DFT results

Formula, Space group, Case, observed, Method, Result
trigonal Ba17Ca9SnO27, #156, -, -, PBE0, net spin moment 0.0 μB/atom
tetragonal Cs2SrBr4, #139, -, -, r2SCAN, net spin moment 0.0 μB/atom
monoclinic Ir8SbAs23 (010) surface, #6, -, -, r2SCAN, surface energy σ 1.2 J/m²
B2 TiRe (211) surface, -, -, -, r2SCAN, surface energy σ 3.1 J/m²
orthorhombic HgCdAsI (001) surface, #51, -, -, r2SCAN+rVV10, surface energy σ 0.2 J/m²
triclinic Ba8BiRh7F40, #2, -, -, HSE06, calculated band gap including spin-orbit coupling 3.12 eV
tetragonal Nb8FeRh23, #123, -, -, r2SCAN, D_calc 11.39 g cm⁻³; decomposition energy ΔEd (compound minus competing phases) 9 meV atom⁻¹; atomization energy per atom 6.21 eV atom⁻¹; density of states at the Fermi energy 0.52 per eV per atom
orthorhombic Cr3C2 (trichromium dicarbide), #63, -, Cr3C2 (Pnma): volume 8.98 Å³/atom (diffraction), r2SCAN, atomic volume 9 A^3/atom
orthorhombic Fe2Zn, #63, -, -, r2SCAN, average vacancy-set energy 0.96 eV
triclinic Ba5ZnIr4O18, #1, -, -, r2SCAN, site magnetic moment (max.) 0.97 μB; saturation magnetic polarisation Js 0.00 T
rhombohedral Y3IrO6, #148, Zn replacing Ir (ZnIr), -, "r2SCAN, against HSE06's band edges", "EA − EV 0.84 eV; deepest defect transition level, from the nearer of the VBM and CBM 0.84 eV"
monoclinic CsUO3F, #11, -, -, r2SCAN, formation energy from the elements -3.2 eV atom⁻¹
rhombohedral LiZr4Se8, #166, -, -, r2SCAN, formation energy from the elements -1.6 eV atom⁻¹
monoclinic V5C2 (001) surface, #12, -, -, r2SCAN, surface energy σ 3.0 J/m²
hexagonal HoAuIn, #189, -, -, r2SCAN, shear modulus 42 GPa; E 109 GPa
orthorhombic TiSn7O16, #71, vanadium replacing Sn, -, "the study of a defect (r2SCAN, against HSE06's band edges)", "defect formation energy (DFE) with EF at the center of the band gap, under defect-favoring growth conditions 0.22 eV"
tetragonal BaCu2S2, #139, -, -, DD-r2SCANH with spin-orbit coupling, "DD-r²SCANH direct–fundamental gap difference Eg,dir − Eg 0.00 eV"
triclinic Nb2Sb4O11, #2, -, -, HSE06, calculated smallest direct gap 3.52 eV
tetragonal MgHg2Cd2Se5, #119, Li interstitial (Li_i), -, "the study of a defect (r2SCAN+rVV10, against HSE06's band edges)", "defect formation energy (DFE) with EF at the center of the band gap, under defect-favoring growth conditions -0.04 eV; ΔEf of the interstitial (EF at mid-gap, μ of the pure element) -1.92 eV"
orthorhombic YAl2 (yttrium dialuminide), #65, -, -, r2SCAN, net spin moment 0.0 μB/atom
CuV2O6, P-1, "(101) surface, on: anion, u: V 0.1", -, r2SCAN+U with 0.1 eV on V, adsorption energy of atomic hydrogen on a surface anion -0.73 eV
podlesnoite (BaCa2(CO3)2F2), -, -, -, "r2SCAN+U, scaled to measurement", Mn²⁺ luminescence energy from r2SCAN+U 2.21 eV
tetragonal RuPdAl2, #123, -, -, r2SCAN, atomic volume 14 A^3/atom
tetragonal K3Mg2F7, #139, -, -, r2SCAN, elongation of the Wulff shape 1; flatness of the equilibrium crystal habit 2.27; area fraction of the dominant facet family in the Wulff shape 55 %; Wulff-shape surface energy Σγ_hkl A_hkl/ΣA_hkl 0.38 J/m²; formation energy of a 5 nm nanoparticle -3.421 eV atom⁻¹; ECS sphericity 0.76